Computed values

When tetragonal SrHfO3 is calculated with an estimate of Ce³⁺'s light (r²SCAN+U ΔSCF and a learned potential's force constants), the estimated Stokes shift of the Ce³⁺ emission is 0.23 eV and the estimated bandwidth of each component of the Ce³⁺ emission doublet at 300 K is 190 meV.
We ran an optimally tuned hybrid (PBE-based) on bromellite (BeO) and found that its calculated E_g,dir − E_g,fund (OT hybrid functional) is 0.00 eV, its short-range HFX fraction α_SR (tuned) is 36.6 % and its Wannier spread Ω of the orbital used for tuning is 0.82 Å².
We ran r²SCAN on Co3Os (Fm-3m) and found that its bulk modulus B_0 is 232 GPa.
When zinc-blende BP (F-43m) is calculated with r²SCAN's harmonic phonons, and in part a learned potential's expansion of a structure that it relaxed and DFT didn't, the band-gap ZPR with r2SCAN phonons is -97 meV, the E_g(300 K) − E_g(static) with r2SCAN phonons is -114 meV and the temperature coefficient of the bandgap dE_g/dT around 300 K using r2SCAN phonons is -0.125 meV/K.